Computed values

Hf1 Pb1 S3 in No. 148, using the BaHfS3 cell parameters; HSE12; calculated bandgap 2.24 eV
Ba3 Mo2 O9 in No. 166; vdW-DF-cx; E_form -2.95 eV per atom
cubic perovskite strontium ferrate(IV), +2% (001) biaxial strain; HSE06 hybrid DFT; average DOS within approximately ±0.2 eV of the Fermi level 0.069 states/eV per atom; DOS spin polarization near E_F 100 %; largest local spin magnetic moment μ_spin 3.710 μ_B; vs lab value: SrFeO3 (Pm-3m): ordered moment = 2.96 μB (for Fe, at 2 K, by neutron diffraction, on a single crystal)
palladium diselenide in No. 205, +1.8% [110]/[001] shear strain; r2SCAN meta-GGA; elastic strain energy 0.607 meV per atom; shear stress τ 0.527 GPa